Calculations on CuPt-type CuGaS2 with PET-OMat-S (machine-learned potential) yield a relative total energy (I-42d phase taken as zero) of 173.2 meV per atom.
With PET-MAD-S 1.6 (machine-learned potential), we obtain for rocksalt ScSb (space group Fm-3m, cubic) an average volume per atom of 25.6 Å³/atom. Measurements on ScSb (Fm-3m) find a volume of 24.87 Å³/atom (diffraction).
Calculations on LuMo6S8 (space group R-3) (+2.4% biaxial strain in the (0001) plane, other dimensions held) with DFT (LDA) yield an average nearest-neighbour interatomic distance of 2.419 Å, a smallest first-neighbour distance of sulfur of 2.394 Å and a longest S–X distance (X = first-shell neighbor) of 2.619 Å.
Calculations on Ba2CuWO6 (space group Fm-3m) (+3.6% shear strain between [110] and [001]) with PET-OMat-S (machine-learned potential) yield a strain energy per atom of 4.301 meV per atom and a shear stress σs of 2.758 GPa.